First-principles data

According to DFT-PBEsol, Co2Pd4Ge2Si (space group #6) has a magnetic moment of 0.18 μ_B/atom.

At the CHGNet 0.3.0 (machine-learned potential) level, Ag2Cu3NiSn2 (space group Amm2) (-2% biaxial strain in the (001) plane) shows a ΔE vs. the undeformed cell of 2.596 meV atom⁻¹ and an average in-plane normal stress (+ tensile, − compressive) of -1.393 GPa.

According to DFT-PBE, Mn2PdCo (space group #47) (remark: not the ground state) has a magnetic moment of 1.54 μ_B/atom.

According to DFT (LDA), Ni3Al4 (space group C2/m) (-1% uniaxial strain along [010]) has an electronic density of states near the Fermi level (within about 0.2 eV) of 0.478 states/eV per atom, a ΔE vs. the undeformed cell of 0.417 meV atom⁻¹ and a uniaxial stress (tension positive) of -0.919 GPa.

According to DFT (LDA), Mg6SnSb (space group #38) (remark: doubtful) has an electronic density of states near the Fermi level (within about 0.2 eV) of 0.395 states/eV per atom.

At the DFT-PBEsol level, SnSSe (space group #164) (same cell size and shape as WSSe) shows an electronic density of states near the Fermi level (within about 0.2 eV) of 0.505 states/eV per atom.

As measured, GaP (F-43m) has a highest zone-centre phonon of 364.8 cm⁻¹ (far-infrared ellipsometry). According to DFT (LDA), GaP (space group #166) (remark: without LO-TO splitting) has a top zone-centre optical mode of 466 cm^-1.

When BaCd2As2 (P-3m1) is measured, a = 4.516 Å (powder, Guinier X-ray diffraction). At the DFT-PBEsol level, CaAl2Si2-type BaCd2As2 (space group P-3m1) shows a density of 6.363 g/cm^3, a mean nearest-neighbour distance of 2.838 Å, a unit-cell parameter a of 4.503 Å, a cell parameter along the c axis of 7.608 Å and an average distance from the As site to its 4 nearest neighbors of 2.749 Å.

According to DFT-r2SCAN, ordered Ge0.125Si0.875 (space group #215) (remark: doubtful: it includes the strain energy of another functional's geometry) has a ΔH_f of 0.01 eV atom⁻¹.

According to bond-order (force field), ordered CdSe0.25Te0.75 (space group #160) (biaxially strained by +3% in the (10-10) plane) has a V/N of 33.4 Å^3/atom.

At the PBE+U level, In3CrMn2O9 (space group Cmcm) shows a largest local magnetic moment (spin contribution) of 4.170 μ_B.

At the DFT-PBEsol level, ordered CdS0.5Se0.5 (space group #156) (uniaxially strained by +0.5% along [11-20]) shows a V/N of 26.3 Å^3/atom.

At the MACE-MPA-0 (machine-learned potential) level, Ni2AsBr (space group #115) (uniaxially strained by +1.2% along [100]) shows a V/N of 19.2 Å^3/atom.

According to DFT-r2SCAN, Fe3TeO6 (space group #146) (uniaxially strained by +1.5% along [0001]) has a calculated electronic band gap of 0.00 eV.

At the DFT (LDA) level, YGe2NbO8 (space group #82) (remark: doubtful) shows a hole conductivity effective mass (directional harmonic mean) of 1.546 mₑ.

According to DFT-PBEsol, Lu3TaO7 (space group #20) has an effective mass of electrons of 1.28 mₑ.

At the DFT-PBEsol level, WO3 (space group Pm-3m) (-1% uniaxial strain along [001]) shows a lowest zone-center optical phonon frequency (negative if imaginary) of -272.8 cm^-1.

According to DFT-PBE, Cu2MnTiS4 (space group #121) (remark: not the ground state; doubtful) has an effective mass of electrons of 0.82 mₑ.

At the DFT (LDA) level, HfTaVTe6 (space group #156) shows a magnetic moment of 0.08 μ_B/atom.

According to revPBE, TiWC2 (space group #123) has an elastic constant C13 of 114.2 GPa, an elastic constant C33 of 728.8 GPa, an elastic constant C44 of 185.6 GPa, a VRH Poisson's ratio of 0.217, a longitudinal sound speed in the polycrystalline material of 7.631 km s⁻¹ and a polycrystalline shear wave velocity of 4.588 km s⁻¹.

According to DFT-PBEsol, hcp Hf (remark: doubtful) has a ⟨v_F⟩ of 3.526 10⁵ m/s.

In experiments on Ag (P63/mmc), the volume is 17.81 Å³/atom (diffraction). At the PET-OMat-S (machine-learned potential) level, hcp Ag shows a V/N of 17.9 Å^3/atom.

At the SevenNet-0 (machine-learned potential) level, GeSiCSn (space group Pmm2) (remark: doubtful: it relaxed to a cell whose proportions differ from the given one's by over 8%) shows a V/N of 17.9 Å^3/atom.

According to LAK, LiNbO3-type InFeO3 (space group R3c) (+2% biaxial strain in the (11-20) plane) (remark: not the ground state) has a largest local magnetic moment (spin contribution) of 4.165 μ_B.

As measured, unstrained CdTe (F-43m) has a density of 5.85 g/cm³ (polycrystal, hot-pressed). At the DFT-r2SCAN level, sphalerite-type CdTe (uniaxially strained by +2.4% along [110]) shows a density of 5.612 g/cm^3, a mean nearest-neighbour distance of 2.842 Å, a shortest Cd–neighbor distance in the first coordination shell of 2.842 Å, a longest Cd–X distance (X = first-shell neighbor) of 2.853 Å and an average Poisson strain of -0.820 %.

At the GW (G0W0 from LDA) level, KNaH2S2 (space group #6) (biaxially strained by -1% in the (001) plane) shows a calculated electronic band gap of 4.94 eV.

As measured, Cu (Fm-3m) at ambient pressure has a volume of 11.79 Å³/atom (293 K, diffraction). At the PBE+D3(BJ) level, fcc Cu (at p = 5 GPa) shows a V/N of 11.1 Å^3/atom.

At the RPBE level, ZrTa3Si4 (space group #25) (at p = 3 GPa) (remark: doubtful: the cell's symmetry or starting geometry may have kept it from a lower structure) shows an electronic density of states near the Fermi level (within about 0.2 eV) of 0.432 states/eV per atom.

Experiment gives C (Fd-3m) a Poisson's ratio of 0.07 (diamond, CVD), a Vickers hardness of 10000 kgf/mm² (diamond, natural), a longitudinal speed of sound of 18 km/s (diamond, 293 K), a transverse speed of sound of 12.35 km/s (295 K, Voigt-Reuss-Hill average of measured elastic constants) and a Debye temperature of 1860 K (diamond). According to DFT-PBEsol, C (space group Fd-3m) has a VRH Poisson's ratio of 0.077, a hardness (Vickers, empirical estimate) of 79.81 GPa, a longitudinal sound speed in the polycrystalline material of 18.02 km s⁻¹, a polycrystalline shear wave velocity of 12.20 km s⁻¹ and a Debye temperature Θ_D from the average sound velocity of 2229 K.

At the rVV10 level, PbGeSe3 (space group #156) (biaxially strained by -1.5% in the (0001) plane) shows a (0001) out-of-plane strain of 1.984 %.

According to DFT-r2SCAN, CsRb4Fe3O6 (space group #122) has a magnetic moment of 0.21 μ_B/atom.

According to DFT-PBE, NbW (space group #65) (at p = 3 GPa) has an electronic density of states near the Fermi level (within about 0.2 eV) of 0.655 states/eV per atom.